TiSnPtSe6 (P312), at 6 GPa by B3LYP → calculated minimum direct energy gap 0.560 eV
Pb2ZnF6 (I4/mmm), on the lattice of Ba2ZnF6 by HSE06 → calculated minimum direct energy gap 5.826 eV, median of the optical transition energies 9.479 eV
InS (Pnnm), +3% uniaxial strain along [100] by HSE06 → calculated minimum direct energy gap 2.715 eV, E_strain 0.382 meV/atom, uniaxial stress σ (positive in tension) 0.199 GPa [measured: unstrained InS (orthorhombic, Pnnm): smallest direct gap 2.58 eV (single crystal, 10 K, optical absorption)]
C16H8F2N2Se2 (P21/c) by HSE06+D3(BJ) (remark: doubtful) → calculated minimum direct energy gap 0.563 eV
Cu2CrSe4 (I-42m), +1% uniaxial strain along [001] by optB88-vdW (remark: doubtful: the gap is so narrow that the bands may be crossed or inverted) → calculated minimum direct energy gap 0.440 eV
BaZrO3 (P21/m) by HSE06 → calculated minimum direct energy gap 5.045 eV [measured: BaZrO3 (cubic perovskite, Pm-3m): smallest direct gap 4.89 eV (UV-visible transmittance)]
W2MoSe6 (P-6m2), +1.5% biaxial strain in the (0001) plane, other dimensions held by rev-vdW-DF2 → calculated minimum direct energy gap 1.143 eV
Ba3ZrTi2O9 (Amm2) by HSE06 → calculated minimum direct energy gap 3.689 eV